- In4Ga3Sb6As (R3m): PET-OMat-S (machine-learned potential) G_VRH 21.46 GPa, Young's modulus (Voigt–Reuss–Hill average) 54.67 GPa, elastic tensor component C11 72.27 GPa, elastic tensor component C12 26.86 GPa, elastic tensor component C13 20.75 GPa, elastic tensor component C33 81.77 GPa
- Cs2LiAlI6 (P4/mmm): PET-MAD-S 1.6 (machine-learned potential) G_VRH 8.79 GPa, Young's modulus (Voigt–Reuss–Hill average) 21.83 GPa, elastic tensor component C11 28.06 GPa, elastic tensor component C12 11.97 GPa, elastic tensor component C13 6.57 GPa, elastic tensor component C33 22.52 GPa
- Li2CuS2 (I-4): PET-OMAD-S (machine-learned potential) G_VRH 18.13 GPa, Young's modulus (Voigt–Reuss–Hill average) 48.36 GPa, highest Gamma-point phonon wavenumber of the calculated cell 461.5 cm-1, configurational energy relative to the ordered P-4m2 structure containing 67% unlike pairs 31.87 meV per atom
- GaAl2Bi3 (P3m1): PET-MAD-S 1.6 (machine-learned potential) G_VRH 24.02 GPa, Young's modulus (Voigt–Reuss–Hill average) 60.95 GPa, elastic tensor component C11 82.00 GPa, elastic tensor component C12 27.76 GPa, elastic tensor component C13 22.14 GPa, elastic tensor component C33 87.05 GPa
- ordered Mg0.4Cd0.2Hg0.4Te (I-4m2): MACE-MPA-0 (machine-learned potential) G_VRH 12.99 GPa, Young's modulus (Voigt–Reuss–Hill average) 34.53 GPa, elastic tensor component C11 55.83 GPa, elastic tensor component C12 17.41 GPa, elastic tensor component C13 28.29 GPa, elastic tensor component C33 43.61 GPa
- In5AlN4P2 (Cm): MACE-MPA-0+D3(BJ) (machine-learned potential) G_VRH 34.33 GPa, Young's modulus (Voigt–Reuss–Hill average) 92.58 GPa, ν (Hill average) 0.348, Vickers hardness (empirical model) 5.184 GPa, longitudinal wave speed c_L in a polycrystal 5.053 km/s, transverse sound velocity v_t of the polycrystalline aggregate 2.437 km/s
- Ni2AgSn (Fm-3m): PET-OMat-S (machine-learned potential) G_VRH 26.83 GPa, Young's modulus (Voigt–Reuss–Hill average) 75.44 GPa, elastic tensor component C11 139.2 GPa, elastic tensor component C12 130.5 GPa, elastic tensor component C44 70.00 GPa
- YSi2 (P6/mmm), cell parameters taken from YGa2: PET-MAD-S 1.6 (machine-learned potential) G_VRH 13.76 GPa, Young's modulus (Voigt–Reuss–Hill average) 38.51 GPa, elastic tensor component C11 87.74 GPa, elastic tensor component C12 79.27 GPa, elastic tensor component C13 32.49 GPa, elastic tensor component C33 111.0 GPa
- Y4S5O (Cm): MACE-MPA-0+D3(BJ) (machine-learned potential) G_VRH 24.50 GPa, Young's modulus (Voigt–Reuss–Hill average) 66.31 GPa, ν (Hill average) 0.353, longitudinal wave speed c_L in a polycrystal 5.128 km/s, transverse sound velocity v_t of the polycrystalline aggregate 2.444 km/s, Debye temperature from elastic constants 294.2 K
- PbSiGe2 (P-4m2): PET-MAD-S 1.6 (machine-learned potential) G_VRH 28.29 GPa, Young's modulus (Voigt–Reuss–Hill average) 72.97 GPa, elastic tensor component C11 100.8 GPa, elastic tensor component C12 32.92 GPa, elastic tensor component C13 42.54 GPa, elastic tensor component C33 83.18 GPa
- dhcp Al: PET-OMat-S (machine-learned potential) G_VRH 26.95 GPa, Young's modulus (Voigt–Reuss–Hill average) 72.38 GPa, elastic tensor component C11 121.8 GPa, elastic tensor component C12 56.94 GPa, elastic tensor component C13 55.42 GPa, elastic tensor component C33 113.2 GPa; vs experiment: Al (Fm-3m): shear modulus = 26 GPa (bulk); Al (face-centered cubic, Fm-3m): Young's modulus = 71 GPa
- Bi2InGaO6 (P-6m2): SevenNet-0 (machine-learned potential) G_VRH 38.07 GPa, Young's modulus (Voigt–Reuss–Hill average) 104.6 GPa, elastic tensor component C11 171.2 GPa, elastic tensor component C12 121.5 GPa, elastic tensor component C13 118.7 GPa, elastic tensor component C33 189.6 GPa
- TiMoGe (P-62m): PET-OMat-S (machine-learned potential) G_VRH 63.35 GPa, Young's modulus (Voigt–Reuss–Hill average) 168.9 GPa, elastic tensor component C11 266.1 GPa, elastic tensor component C12 152.3 GPa, elastic tensor component C13 122.8 GPa, elastic tensor component C33 212.1 GPa
- In2GeSiO7 (Cm): MACE-MPA-0 (machine-learned potential) G_VRH 51.87 GPa, Young's modulus (Voigt–Reuss–Hill average) 137.2 GPa, ν (Hill average) 0.323, longitudinal wave speed c_L in a polycrystal 6.202 km/s, transverse sound velocity v_t of the polycrystalline aggregate 3.171 km/s, Debye temperature from elastic constants 450.4 K
- c-HfO2: DFT-PBEsol G_VRH 120.7 GPa, Young's modulus (Voigt–Reuss–Hill average) 315.4 GPa, elastic tensor component C11 596.0 GPa, elastic tensor component C12 110.5 GPa, elastic tensor component C44 72.47 GPa; vs experiment: HfO2 (P21/c): shear modulus = 109.2 GPa (powder, sonic resonance at room temperature); HfO2 (monoclinic, P21/c): Young's modulus = 240 GPa (298 K)
- FeCoPdNi (P4mm): EAM (force field) G_VRH 47.17 GPa, Young's modulus (Voigt–Reuss–Hill average) 129.4 GPa, elastic tensor component C11 177.8 GPa, elastic tensor component C12 159.4 GPa, elastic tensor component C13 158.8 GPa, elastic tensor component C33 202.8 GPa
- Fe2Re (P63/mmc): SevenNet-l3i5 (machine-learned potential) G_VRH 126.4 GPa, Young's modulus (Voigt–Reuss–Hill average) 326.9 GPa, elastic tensor component C11 456.2 GPa, elastic tensor component C12 162.2 GPa, elastic tensor component C13 175.1 GPa, elastic tensor component C33 433.2 GPa
- MgTiO3 (Pm-3m): MACE-MPA-0+D3(BJ) (machine-learned potential) G_VRH 73.59 GPa, Young's modulus (Voigt–Reuss–Hill average) 193.4 GPa, elastic tensor component C11 331.3 GPa, elastic tensor component C12 94.82 GPa, elastic tensor component C44 53.04 GPa, ν (Hill average) 0.314
- AlBNSb (R3m): PET-OMAD-S (machine-learned potential) G_VRH 70.41 GPa, Young's modulus (Voigt–Reuss–Hill average) 177.3 GPa, elastic tensor component C11 249.3 GPa, elastic tensor component C12 76.95 GPa, elastic tensor component C13 47.86 GPa, elastic tensor component C33 259.4 GPa
- HfPtSe4 (P2/m): PBE+D3(BJ) G_VRH 22.84 GPa, Young's modulus (Voigt–Reuss–Hill average) 57.42 GPa
- L12 Cu3Al: PET-MAD-S 1.6 (machine-learned potential) G_VRH 62.45 GPa, Young's modulus (Voigt–Reuss–Hill average) 161.1 GPa, elastic tensor component C11 163.3 GPa, elastic tensor component C12 110.0 GPa, elastic tensor component C44 109.1 GPa, ν (Hill average) 0.290; vs experiment: Cu3Al (bcc, Im-3m): Young's modulus = 81.4 GPa (polycrystal, 873 K)
- InGaAlN3 (Cm): MACE-MPA-0 (machine-learned potential) G_VRH 85.51 GPa, Young's modulus (Voigt–Reuss–Hill average) 217.9 GPa, ν (Hill average) 0.274, Vickers hardness (empirical model) 12.91 GPa, longitudinal wave speed c_L in a polycrystal 7.004 km/s, transverse sound velocity v_t of the polycrystalline aggregate 3.905 km/s
- Al2PAs (P3m1), on the lattice of Ga2PAs: DFT-PBEsol G_VRH 42.62 GPa, Young's modulus (Voigt–Reuss–Hill average) 109.3 GPa, elastic tensor component C11 149.2 GPa, elastic tensor component C12 55.59 GPa, elastic tensor component C13 46.12 GPa
- SnHfO4 (Cmmm): DFT-PBE G_VRH 92.43 GPa, Young's modulus (Voigt–Reuss–Hill average) 236.7 GPa
- ScAgSTe (Pmm2): PET-OMAD-S (machine-learned potential) G_VRH 30.61 GPa, Young's modulus (Voigt–Reuss–Hill average) 77.05 GPa, ν (Hill average) 0.259, longitudinal wave speed c_L in a polycrystal 4.011 km/s, transverse sound velocity v_t of the polycrystalline aggregate 2.289 km/s, Debye temperature from elastic constants 269.4 K
- Hf2Zr2NbN5 (Cm): PET-OMat-S (machine-learned potential) G_VRH 122.3 GPa, Young's modulus (Voigt–Reuss–Hill average) 316.1 GPa, ν (Hill average) 0.292, longitudinal wave speed c_L in a polycrystal 6.472 km/s, transverse sound velocity v_t of the polycrystalline aggregate 3.507 km/s, Debye temperature from elastic constants 512.8 K
- Cd3Zn3SSe5 (P3m1): Stillinger-Weber (force field) G_VRH 32.77 GPa, Young's modulus (Voigt–Reuss–Hill average) 84.09 GPa, elastic tensor component C11 114.2 GPa, elastic tensor component C12 45.30 GPa, elastic tensor component C13 38.11 GPa, elastic tensor component C33 110.5 GPa
- ordered InAs0.75P0.25 (P-43m): GFN1-xTB (tight binding) G_VRH 15.96 GPa, Young's modulus (Voigt–Reuss–Hill average) 43.73 GPa, elastic tensor component C11 70.66 GPa, elastic tensor component C12 48.65 GPa, elastic tensor component C44 20.49 GPa
- Sr2ZrRuO6 (C2/m): MACE-MPA-0 (machine-learned potential) G_VRH 54.36 GPa, Young's modulus (Voigt–Reuss–Hill average) 145.9 GPa
- YScAl2N4 (P2/m): PET-OMat-S (machine-learned potential) G_VRH 111.4 GPa, Young's modulus (Voigt–Reuss–Hill average) 282.1 GPa
- ZrPtGe (F-43m): PET-MAD-S 1.6 (machine-learned potential) G_VRH 52.77 GPa, Young's modulus (Voigt–Reuss–Hill average) 140.9 GPa, elastic tensor component C11 193.5 GPa, elastic tensor component C12 117.3 GPa, elastic tensor component C44 65.64 GPa, ν (Hill average) 0.335
- Cs2S (P63/mmc): PBE+D3 G_VRH 8.57 GPa, Young's modulus (Voigt–Reuss–Hill average) 22.02 GPa, elastic tensor component C11 33.23 GPa, elastic tensor component C12 22.01 GPa, elastic tensor component C13 7.50 GPa